First-principles data

thorium osmium hydride ThOsH6 [R-3m] | HISS | calculated band gap 3.8 eV
nickel silicide NiSi2 [I4/mcm], with the lattice vectors of NiAl2 | r²SCAN (remark: doubtful) | c-axis Drude plasma frequency 4.538 eV | ρλ figure of merit for c-axis transport 16.16 10⁻¹⁶ Ω m²; vs experimental value: unstrained NiSi2 (Fm-3m): plasma energy 4.6 eV (Drude fit to optical constants)
ordered Zr0.5Hf1.5Ta [P4/mmm] | HSE | calculated band gap 0.0 eV
MgCdZn3S5 [R3m], +2% uniaxial strain along [1-100] | r²SCAN (remark: without LO-TO splitting) | highest-frequency Γ mode without LO–TO splitting 392 cm-1
SrInS2Cl [C2/m] | r²SCAN+SOC (remark: doubtful: it includes the strain energy of another functional's geometry) | formation enthalpy -1.6 eV/atom
NiO [R-3m], -2.25% uniaxial strain along [11-20] | MS0 | total magnetic moment per atom 0.0 μ_B/atom
lanthanum yttrium molybdenum oxide LaY5Mo2O12 [P1] | HISS | calculated band gap 3.8 eV
CsKH2I4 [I422] | GGA-PBEsol | hole effective mass mh* harmonically averaged over directions 0.812 m_0 | shear modulus (VRH average) 3.65 GPa | Young's modulus E in the Hill approximation 9.72 GPa | elastic modulus C11 14.97 GPa | elastic modulus C12 12.26 GPa
AgAl3As2Te2 [P-4m2] | DFT-LDA | lowest optical phonon frequency at Γ (imaginary shown as negative) 32.24 cm-1
niobium phosphide NbP2 [Immm] | vdW-DF | density of states N(E) averaged over approximately EF ± 0.2 eV 0.163 states/eV per atom
magnesium palladium telluride MgPdTe [F-43m] | PET-OMat-S (machine-learned potential) (remark: without LO-TO splitting) | highest-frequency Γ mode without LO–TO splitting 186 cm-1
intermetallic ScIrRh6 [Fm-3m] | vdW-DF-C09 (remark: doubtful: it includes the strain energy of another functional's geometry) | formation enthalpy -0.4 eV/atom